## CGeV2 MAX phase
r2SCAN results
first (lowest) plasmon energy: 19.50 eV
energy width ΔE of the hyperbolic window: 0.00 eV

## Au2S in Pn-3m, electrons
HSE06 with spin–orbit coupling results
peak τ-scaled power factor σS²/τ at room temperature under the constraint abs(S) ≥ 100 μV K⁻¹: 4.5 ×10¹⁰ W/(m K² s)

## gurimite (barium orthovanadate), based on the r2SCAN crystal structure
G0W0@HSE06 results
computed Eg: 6.24 eV
measured: optical gap = 3.57 eV (powder, diffuse reflectance edge)

## AuCu2 in No. 139, 197Au nuclear gamma resonance (NGR) spectrum
r2SCAN results
Mössbauer quadrupole splitting of gold: -0.81 mm/s
electric field gradient (EFG) Vzz at gold nuclei: -7.62 ×10²¹ V/m²
Au-site field-gradient asymmetry parameter: 0.00

## AgBr6CsOs in No. 149
r2SCAN+rVV10 results
avg. Bader vol. (Cs): 39.7 Å³
avg. Bader vol. (Ag): 20.0 Å³
avg. Bader vol. (Os): 15.5 Å³
avg. Bader vol. (Br): 36.4 Å³

## rubidium tetrachloroferrate(III) in No. 62
r2SCAN with spin–orbit coupling results
E_MAE: 0.025 meV per magnetic atom

## Ir4Ni in No. 166
r2SCAN results
magnetic ordering (Curie) temperature: 180 K

## CrNO in No. 12
r2SCAN results
CBM effective mass: 3.00 m_e

## marcasite iron disulfide, F-on-S substitution
HSE06 results
donor level (+/0) above Ev: 0.38 eV
donor level (+/0) below Ec: 1.85 eV
acceptor level (0/-) above Ev: 1.44 eV
acceptor level (0/-) below Ec: 0.80 eV

## HfIr2SrZr in No. 119, 193Ir nuclear gamma resonance (NGR) spectrum
r2SCAN results
Mössbauer quadrupole splitting of iridium: -4.49 mm/s
electric field gradient (EFG) Vzz at iridium nuclei: -29.1 ×10²¹ V/m²
Ir-site field-gradient asymmetry parameter: 0.09

## BaScAu2Sb2 in P-3m1, 197Au Mössbauer spectrum
r2SCAN+rVV10 results
Mössbauer quadrupole splitting of gold: 2.48 mm/s
electric field gradient (EFG) Vzz at gold nuclei: 23.4 ×10²¹ V/m²
Au-site field-gradient asymmetry parameter: 0.00

## stannite-type copper zinc germanium selenide, Zn on the Ge site
HSE06 results
remark: further charges may be stable
double acceptor level (-/2-) above Ev: 0.42 eV
double acceptor level (-/2-) below Ec: 0.50 eV

## AgFeO8Se2 in No. 12
r2SCAN+U results
root mean square displacement (RMSD) of Fe along the crystallographic a axis at 298 K: 0.088 angstrom

## α-gallium oxide, Tm-on-Ga substitution, in the growth limit that most favours this defect
r2SCAN with HSE06 band edges results
formation energy E_f of the defect with charge +2 for a Fermi level at the top of the valence band: 0.95 eV

## AgLa2OP2 in No. 12, Cl-on-O substitution, in the growth limit that most favours this defect
r2SCAN with HSE06 band edges results
remark: further charges may be stable
formation energy E_f of the defect with charge +1 for a Fermi level at the top of the valence band: 1.44 eV

## Gd2S3-type scandium oxide, electrons as charge carriers
HSE06 with spin–orbit coupling results
S (300 K, doping 1e+21 cm⁻³): -23 μV K⁻¹